Computed values

* ordered ZnSe₀.₈Te₀.₂ (space group I-4m2), antimony atom occupying a zinc lattice site (site 1 of 3), 20% Sb doping: PBEsol+U calculated largest energy gap near the Fermi level 0.296 eV, calculated HOMO-LUMO gap 0.000 eV
* Mg₃Al₂O₆ (space group R3m): HSE06 calculated largest energy gap near the Fermi level 5.438 eV, calculated HOMO-LUMO gap 5.438 eV
* Ta₂O₅ (space group Cmmm), phosphorus atom occupying an oxygen lattice site (site 1 of 3), 10% P doping: HSE03 calculated largest energy gap near the Fermi level 0.554 eV, calculated HOMO-LUMO gap 0.000 eV; vs measured: undoped Ta2O5 (phase not stated): band gap 4.0 eV (approximate)
* ordered In₀.₄Ga₀.₆N (space group R3m): HSE06@PBE calculated largest energy gap near the Fermi level 1.208 eV, calculated HOMO-LUMO gap 1.208 eV; vs measured: In0.4Ga0.6N (alloy, P63mc): band gap 2.05 eV (film, optical transmission)
* ordered Sb₂S₁.₅Te₁.₅, neutral tellurium vacancy defect (site 2 of 3) in a sheet, 20-atom supercell: PBE calculated largest energy gap near the Fermi level 0.277 eV, calculated HOMO-LUMO gap 0.277 eV
* ordered Ge₁.₅Si₁.₅N₄ (space group Pm): PBE calculated largest energy gap near the Fermi level 2.974 eV, calculated HOMO-LUMO gap 2.974 eV
* Sr₂Zr₇O₁₆ (space group R-3), neutral oxygen vacancy defect (site 1 of 4), 25-atom supercell: HSE06@PBE calculated largest energy gap near the Fermi level 4.163 eV, calculated HOMO-LUMO gap 1.480 eV
* ordered Sn₀.₁Si₀.₄Ge₀.₅ (space group Imm2), neutral silicon antisite on the germanium site (site 2 of 5), 30-atom supercell: HSE06 calculated largest energy gap near the Fermi level 0.690 eV, calculated HOMO-LUMO gap 0.690 eV
* BiSbS₃ (space group Cm), hafnium atom occupying a bismuth lattice site (3-fold site), on 1 of 6 sublattice sites: LDA (remark: doubtful) calculated largest energy gap near the Fermi level 0.673 eV
* RbAlHf₂S₅O (space group Cm), neutral sulfur vacancy defect (next to 1 Al), 30-atom supercell: PBE0@PBE calculated largest energy gap near the Fermi level 2.303 eV, calculated HOMO-LUMO gap 2.303 eV
* InGaZnO4 (space group R3m), neutral O vacancy (next to 3 Ga), 28-atom cell: PBEsol calculated largest energy gap near the Fermi level 1.371 eV, calculated HOMO-LUMO gap 1.371 eV; vs measured: undoped InGaZnO4 (R-3m): band gap 3.5 eV (single crystal)
* ordered Ge₀.₂₅Si₀.₇₅O₂ (space group Cmmm), aluminum atom occupying a silicon lattice site (site 2 of 2), on 1 of 6 sublattice sites: RPBE calculated largest energy gap near the Fermi level 3.885 eV, calculated HOMO-LUMO gap 0.000 eV